Compound, Symmetry, System, Theory, Result, observed
CuRuO4, "Cmmm, no. 65", (010) slab, r2SCAN, surface energy 0.70 J/m2, -
ordered In0.75Ga0.25P, "I-42m, no. 121", -, DD-r2SCANH with spin-orbit coupling, excess of the least direct gap over the band gap by DD-r2SCANH 0.00 eV, -
LiCuIn2Se4, I-4, -, r2SCAN's bands fitted to HSE06's (with spin-orbit coupling), "band gap of the bands used, in HSE06 with spin-orbit coupling 1.46 eV", -
monazite-type SrCrO4, -, -, r2SCANh, volume 14.2 Å³/atom, volume 14.26 Å³/atom (diffraction)
TbSbO4, "P-1, no. 2", -, r2SCAN, lattice thermal conductivity along a at 300 K by the Boltzmann equation in r2SCAN 6.03 W/(m K); lattice thermal conductivity along b at 300 K by the Boltzmann equation in r2SCAN 5.94 W/(m K); lattice thermal conductivity along c at 300 K by the Boltzmann equation in r2SCAN 4.00 W/(m K); free path beyond which half of the heat is carried at 300 K by the Boltzmann equation in r2SCAN 50.4 nm; mean lattice thermal conductivity with one isotope of each element at 300 K by the Boltzmann equation in r2SCAN 5.38 W/(m K); share of the heat-carrying phonons' scattering that is by four-phonon collisions at 300 K by the Boltzmann equation in r2SCAN 6.3 %, -
Cu2TiSe3, "C2/m, no. 12", -, r2SCAN, density 5.83 g/cm³; energy above competing phases -2 meV/atom; cohesive energy 4.11 eV/atom, -
Ag2SnF8, "C2/m, no. 12", -, r2SCAN+rVV10, volume 13.6 Å³/atom, -
La5Ni6, "Cmmm, no. 65", -, r2SCAN, phonon-limited resistivity at 300 K 83.3 μΩ cm, -
Fe15GaGe4, "P4/mmm, no. 123", -, r2SCAN, largest atomic moment 2.74 μB; magnetisation 1.82 T; size of the spin polarisation at Fermi level 18 %; lead of parallel spins over the best other order 45 meV per magnetic atom, -
Cd2Zn2TeSe3, "C2, no. 5", -, r2SCAN, calculated Kane energy of the transition across the least direct gap 3.76 eV, -
NdPd6Au5, Immm, -, r2SCAN, volume 17.1 Å³/atom, -
HfZr4O, "C2/c, no. 15", (010) slab, r2SCAN, surface energy 1.91 J/m2, -
PdSnSe2, "Pmn21, no. 31", -, r2SCAN+rVV10, calculated band gap 0.00 eV, -
HfSbTe, "Immm, no. 71", -, r2SCAN, free path beyond which half of the heat is carried at 300 K by the Boltzmann equation in r2SCAN 39.0 nm; share of the heat-carrying phonons' scattering that is by four-phonon collisions in r2SCAN at 300 K 7.39 %, -
ordered ZnSe0.25S0.75, "Pmn21, no. 31", -, r2SCAN+rVV10, lattice thermal conductivity along a at 300 K by the Boltzmann equation in r2SCAN 20.58 W/(m K); lattice thermal conductivity along b at 300 K by the Boltzmann equation in r2SCAN 19.81 W/(m K); lattice thermal conductivity along c at 300 K by the Boltzmann equation in r2SCAN 20.15 W/(m K); free path beyond which half of the heat is carried at 300 K by the Boltzmann equation in r2SCAN 257.2 nm; mean lattice thermal conductivity with one isotope of each element at 300 K by the Boltzmann equation in r2SCAN 21.45 W/(m K); share of the heat-carrying phonons' scattering that is by four-phonon collisions at 300 K by the Boltzmann equation in r2SCAN 16.8 %, -
Ti2VO5, "C2/c, no. 15", -, HSE06, calculated band gap 0.93 eV, -